Computed values

Within HSE06 hybrid DFT, a Sc-on-Zn substitution in zinc-blende ZnSe (1 out of 16) (remark: doubtful: the moment doesn't fit the electron count, so bands are partly filled on this k-mesh) is found to have a calculated largest energy gap near the Fermi level of 2.477 eV, a calculated energy separation between the highest filled and lowest empty states of 0.000 eV, a total spin moment per cell of 0.750 μ_B and a largest atomic spin magnetic moment of 0.521 μ_B. As measured, undoped ZnSe (sphalerite, F-43m) has a band gap of 2.58 eV (at Γ).
Within DFT (PBEsol), a neutral Li vacancy (site 5 of 5) in Li8TeSe3O16 [P2] (28-atom cell) (remark: doubtful: the cell, or its vacuum, may be too small for this result) is found to have a calculated largest energy gap near the Fermi level of 1.412 eV and a calculated energy separation between the highest filled and lowest empty states of 0.546 eV.
Se substituting for O (1-fold site) in alpha-V2O5 [Pmmn] (1 in 20) was studied in evGW0@r2SCAN, where its calculated largest energy gap near the Fermi level equals 3.141 eV and its calculated energy separation between the highest filled and lowest empty states equals 3.141 eV. Measurements on undoped V2O5 (Pmmn) find an optical gap of 2.31 eV (powder, diffuse reflectance).
In2Ga4AlSb7 (indium gallium aluminum antimonide) [Imm2, No. 44] was studied in CAM-B3LYP, where its calculated largest energy gap near the Fermi level equals 2.735 eV and its calculated energy separation between the highest filled and lowest empty states equals 2.735 eV.
A neutral O monovacancy (site 1 of 3) in GeKNaO3 [Pna21, No. 33] (cell size N_atoms = 48) was studied in HSE06 hybrid DFT, where its calculated largest energy gap near the Fermi level equals 4.207 eV and its calculated energy separation between the highest filled and lowest empty states equals 4.207 eV.
Within HSE06 hybrid DFT, a neutral S monovacancy (site 2 of 3) in BeS3Se3Zn5 [Cm, No. 8] (cell size N_atoms = 36) is found to have a calculated largest energy gap near the Fermi level of 2.688 eV and a calculated energy separation between the highest filled and lowest empty states of 2.688 eV.
A La-on-W substitution in zinc tungstate (ZnWO4) [P2/c, No. 13] (1 out of 4) was studied in HSE06 hybrid DFT (remark: doubtful), where its calculated largest energy gap near the Fermi level equals 1.805 eV.
Within HISS, a Pb-on-Zn substitution in wurtzite zinc telluride (1 out of 18) is found to have a calculated largest energy gap near the Fermi level of 1.837 eV and a calculated energy separation between the highest filled and lowest empty states of 1.837 eV. In the lab, ZnTe (P63mc) shows a band gap of 2.3 eV (nanostructure, micro-photoluminescence of single nanowires at room temperature).